Simulation summary

| formula | symmetry | case | method | remark | calculated direct band gap [eV] | measured |
|---|---|---|---|---|---|---|
| AlAs2B | No. 25 | - | HSE06@PBE | - | 0.976 | - |
| S4Se2Sn3 | No. 8 | - | LDA (VWN) | - | 0.772 | - |
| CdZnSSe | P3m1 | - | DFT (PBEsol) | - | 0.575 | Cd0.5Zn0.5S0.5Se0.5 (wurtzite, P63mc): band gap 2.45 eV (film, 300 K, optical transmission) |
| ITl | - | 2D form | PBE0@PBE | - | 4.148 | - |
| wurtzite AlSb | P63mc | - | PBEsol+SOC | - | 0.756 | AlSb (F-43m): smallest direct gap 2.2 eV (Gamma-point gap) |
| Mg4TeSe3 | P-43m | - | DFT (PBE) | - | 2.108 | - |
| ordered In0.75Ga0.25Se | No. 156 | - | HSE06@PBE | - | 0.952 | - |
| InAl2As3 | P3m1 | +2.4% uniaxial strain along [0001], other dimensions held | PBE0 | - | 2.046 | - |
| Ga4S2SeTe | No. 156 | - | DFT (r2SCAN) | - | 0.470 | - |
| Ga2GeO7Si | No. 8 | - | DFT (r2SCAN) | - | 3.509 | - |
| NaTe2Yb | No. 166 | - | HSEsol | 4f levels left out | 3.092 | - |
| AlLuO6ScY | No. 146 | constrained to the LuInScAlO6 lattice | r2SCAN0 | - | 7.589 | - |